DFT results

At the PBEsol+D3 level, the (100) surface of Cs2SnCl3Br (#107) (slab thickness = 8.2 Å) (remark: doubtful: it includes the strain energy of another functional's geometry) shows an E_surf of 0.26 J m-2.
At the SCAN+rVV10 level, the (001) surface of Ti3Ta2C4 (C2/m) (19.6 Å film) (remark: doubtful: it includes the strain energy of another functional's geometry) shows an E_surf of 2.90 J m-2.
According to GGA-PBEsol, Cs2Rh2NiS4 (#69) has an electronic density of states near the Fermi level (within about 0.2 eV) of 0.747 states/eV per atom, a near-EF spin polarization of -12.94 %, a Hill-averaged shear modulus GH of 9.59 GPa, a VRH Young's modulus of 25.43 GPa, a largest on-site spin moment of 0.129 μB and a ν_VRH of 0.326.
According to GGA-PBEsol, the (010) surface of Zr2NiSi2 (C2/m) (3.9 Å film) has a workfunction of 4.22 eV.
At the GGA-PBEsol level, tantalum substituting for iron (Ta_Fe) in L12 Ni3Fe (#221) (1 of 8 replaced) shows an electronic density of states near the Fermi level (within about 0.4 eV) of 0.858 states/eV per atom, a near-EF spin polarization of -49.69 %, a net spin magnetization integrated over the cell of 33.05 μB and a largest on-site spin moment of 2.952 μB.
At the r2SCAN meta-GGA level, Fe4Ni5 (#71) shows an E_f of -0.02 eV/atom.
Measurements on ZnMoO4 (P2/c) find an optical gap of 3.17 eV (at an unstated temperature, by optical absorption, on a powder of microcrystals). At the r2SCAN meta-GGA level, phosphorus substituting for zinc (P_Zn) in β-ZnMoO4 (1 of 4 replaced) (remark: doubtful) shows a calculated widest gap in the density of states around EF of 1.297 eV.
According to r2SCAN meta-GGA, hafnium substituting for niobium (Hf_Nb) (site 3 of 3) in Ti2Nb4N3 (#8) (1 of 12 replaced) has a lattice constant a of 5.302 Å, a b-axis length of 9.099 Å, a c of 4.894 Å, an average distance from the dopant site to its 3 nearest neighbors of 2.196 Å and a ΔV/V (per-atom volumes) of 0.717 %.